{"compound": "Ni4B3", "space_group": "Pnma", "method": "MS2", "length of lattice vector a [angstrom]": 11.840, "b lattice parameter [angstrom]": 2.962, "c-axis lattice parameter [angstrom]": 6.531, "experimental value": "a = 11.954, b = 2.982, c = 6.568 Å (diffraction, on the paper's own axes)"}